First-principles data

As measured, unstrained GaS (P63/mmc) has a volume of 21.57 Å³/atom (diffraction).
Q: What does LDA give for β-GaS (-2.25% uniaxial deformation along [0001])?
A: The average volume per atom is 20.3 A^3/atom.

Task: estimate the PBEsol result for rhombohedral CsScSe₂ (R-3m).
Answer: calculated lowest direct bandgap 1.910 eV

Task: estimate the SG4 result for Cd2Zn2S3Te (R3m).
Answer: modulus of rigidity (Hill average) 17.20 GPa, E_Hill 47.00 GPa, C11 84.04 GPa, C12 43.49 GPa, C13 40.56 GPa and C33 112.2 GPa

Task: estimate the LAK result for orthorhombic Sn₃SiGe₄ (Amm2) (remark: doubtful: it includes the strain energy of another functional's geometry).
Answer: heat of formation 0.14 eV atom⁻¹

Task: estimate the PET-OMat-S (machine-learned potential) result for tetragonal MgHgS₂ (P-4m2) (pressure: 2 GPa).
Answer: average volume per atom 24.1 A^3/atom

Task: estimate the PBEsol result for monoclinic SnTaNbO₆ (Cm).
Answer: average volume per atom 14.4 A^3/atom

In the lab, unstrained AlN (2H, P63mc) shows a band gap of 6.2 eV (direct).
Q: What does r2SCAN give for 2H-AlN (under uniaxial strain of +2% in the [0001] direction, other dimensions fixed)?
A: The calculated bandgap energy is 4.85 eV.

Q: What does HSE06 give for LuMoO4Br (P-1)?
A: The average volume per atom is 17.4 A^3/atom.